- monoclinic Nb7Ta2 (C2/m), (100) in-plane biaxial strain of +2%: DFT-r2SCAN lowest optical phonon at the zone centre (negative if imaginary) 56.12 cm⁻¹
- monoclinic TlK2CsF4 (Cm): DD-r2SCANH computed band gap 7.0 eV
- cubic NiTaSi (F-43m): DFT-r2SCAN volume 15 Å³ per atom
- cubic PtGe2 (Fm-3m): rMS-RPBEl volume 18 Å³ per atom; vs experimental value: PtGe2 (Pnnm): volume 17.39 Å³/atom (diffraction)
- tetragonal VHfSc2O (P4/mmm), at the lattice parameters of Sc2HfNbO: DFT-r2SCAN computed band gap 0.0 eV
- rhombohedral Zr2Y (R-3m): rSCAN density of states within about 0.2 eV of the Fermi level 1.298 states/eV per atom, mean Fermi velocity 2.616 10⁵ m/s
- BaPb2N2 (P-3m1): DFT-PBEsol volume 21 Å³ per atom
- monoclinic Se2PtS6 (C2/m): rev-vdW-DF2 (remark: doubtful) hole mass (harmonic mean over directions) 0.949 m_e
- Sn4S7Se (R3m), at 1.5 GPa: PET-OMat-S (machine-learned potential) mean lattice thermal conductivity at 300 K 5.683 W/(m K), lattice thermal conductivity across the c axis at 300 K 5.548 W/(m K), lattice thermal conductivity along the c axis at 300 K 5.952 W/(m K), mean lattice thermal conductivity at 300 K with a single isotope of each element 5.784 W/(m K)
- hexagonal Sc2N (P63mc): DFT-PBEsol lowest optical phonon at the zone centre (negative if imaginary) 55.07 cm⁻¹, resistivity from phonons at 300 K (in the basal plane) 28.91 μΩ cm, resistivity from phonons at 300 K (along c) 61.21 μΩ cm, electron-phonon coupling constant λ 0.291, electrons' mean free path at 300 K 4.582 nm
- tetragonal ZnCs2GeTe4 (I-42m): PET-OMat-S (machine-learned potential) (remark: without LO-TO splitting) highest zone-center phonon 222 cm⁻¹
- trigonal Ga2Cu2HfMg (P-3m1): r2SCAN+D3(BJ)-ATM+SOC formation energy -0.3 eV per atom